[PBEsol+D3] KS [#189] (remark: doubtful: it includes the strain energy of another functional's geometry): heat of formation = -1.05 eV/atom; vs expt.: formation enthalpy = -432.2 kJ/mol for K2S2, or -1.12 eV/atom (298 K)
[PBE+D3(BJ)] Mo2ReS5Se [#156]: heat of formation = -0.75 eV/atom
[DFT (PBE)] Ga5InP4As2 [Cm] (remark: doubtful: it includes the strain energy of another functional's geometry): heat of formation = -0.34 eV/atom
[DFT-LDA] ScHfH4 [#166] (remark: doubtful: it includes the strain energy of another functional's geometry): heat of formation = -0.81 eV/atom
[DFT (r2SCAN)] HgZnSe2 [P63mc]: heat of formation = -0.52 eV/atom
[PBE+U] Cs4SbFeO5 [#8]: heat of formation = -1.66 eV/atom
[DFT (r2SCAN)] In6As5Sb [#156] (remark: doubtful: it includes the strain energy of another functional's geometry): heat of formation = -0.35 eV/atom
[DFT (PBEsol)] Zn4SSeTe2 [#6]: heat of formation = -0.51 eV/atom
[MACE-MPA-0 (machine-learned potential)] SnGeTe2 [R-3m]: heat of formation = -0.20 eV/atom
[MACE-MPA-0 (machine-learned potential)] LaPbAlHfO6 [#216]: heat of formation = -3.02 eV/atom
[r2SCAN+rVV10] GeSnO2 [Cmc21] (remark: doubtful: it includes the strain energy of another functional's geometry): heat of formation = -1.20 eV/atom
[MACE-MPA-0 (machine-learned potential)] Sn2Ge5Si5 [#156]: heat of formation = 0.08 eV/atom
[DFT (r2SCAN)] Au3Pd [#59]: heat of formation = -0.08 eV/atom; vs expt.: Au3Pd (alloy, Fm-3m): formation enthalpy = -32 kJ/mol (298 K, direct reaction calorimetry)
[DFT (PBEsol)] GePb6C [#6]: heat of formation = 0.44 eV/atom
[SevenNet-l3i5 (machine-learned potential)] baddeleyite (ZrO2): heat of formation = -3.35 eV/atom; vs expt.: formation enthalpy = -261.5 kcal/mol (monoclinic, 298 K)
[DFT-LDA] TaNbN2 [Imm2], Imm2 order with 58% unlike pairs (remark: doubtful: it includes the strain energy of another functional's geometry): heat of formation = -1.55 eV/atom
[DFT-LDA] ordered Zr0.5Ti0.5N [#166]: heat of formation = -2.14 eV/atom
[PET-MAD-S 1.6 (machine-learned potential)] ZrWSi4 [C2/m]: heat of formation = -0.32 eV/atom
[MACE-MPA-0 (machine-learned potential)] Fe4CoPtNi2 [#123]: heat of formation = -0.07 eV/atom
[PET-OMat-S (machine-learned potential)] ZnGeN2 [#187] (remark: doubtful: it includes the strain energy of another functional's geometry): heat of formation = 0.66 eV/atom
[PBE+U] CsRbCr2F8 [Pmmn]: heat of formation = -3.10 eV/atom
[DFT (PBE)] LiHgB2C2 [#164]: heat of formation = 0.00 eV/atom
[RPBE] Mg2PCl [#160] (remark: doubtful: it includes the strain energy of another functional's geometry): heat of formation = -0.83 eV/atom
[DFT (r2SCAN)] ordered Mg0.5Zn0.5Se [#160]: heat of formation = -1.14 eV/atom
[PBE+D3] BiSbSe3 [#160] (remark: doubtful: it includes the strain energy of another functional's geometry): heat of formation = -0.33 eV/atom
[PW91] WMo2N3 [#194] (remark: doubtful: it includes the strain energy of another functional's geometry): heat of formation = -0.37 eV/atom
[PW91] RbMo2O6 [Fd-3m] (remark: doubtful: it includes the strain energy of another functional's geometry): heat of formation = -2.08 eV/atom
[DFT (PBE)] Ba2HgZnO4 [P4/mmm]: heat of formation = -1.77 eV/atom
[MACE-MPA-0 (machine-learned potential)] SnSiC2 [P3m1]: heat of formation = 0.86 eV/atom
[MACE-MPA-0+D3(BJ) (machine-learned potential)] Ba3ZrTi2O9 [#65]: heat of formation = -3.35 eV/atom
[DFT (PBEsol)] ordered Cd0.2Zn0.8Te [#119]: heat of formation = -0.39 eV/atom
[DFT-LDA] WSe3 [#113] (remark: doubtful: it includes the strain energy of another functional's geometry): heat of formation = 0.25 eV/atom